Calculated properties

* Ru<sub>2</sub>Br<sub>3</sub>I<sub>3</sub> [Amm2], tellurium-on-iodine substitution (Te<sub>I</sub>) (site 2 of 2), 8.33% Te substitution: PBE+D3(BJ) density of electronic states g(E) within roughly 0.4 eV on either side of the Fermi level 0.681 states/eV per atom
* 2H-MoSSe [P6<sub>3</sub>mc], bromine-on-sulfur substitution (Br<sub>S</sub>), 1/8 substitution: DFT-LDA calculated largest spacing between adjacent energy levels near the Fermi level 0.478 eV, calculated energy separation between the highest filled and lowest empty states 0.000 eV [experiment: MoSSe (Janus 1H monolayer, P3m1): optical gap = 1.75 eV (monolayer, 77 K, photoluminescence)]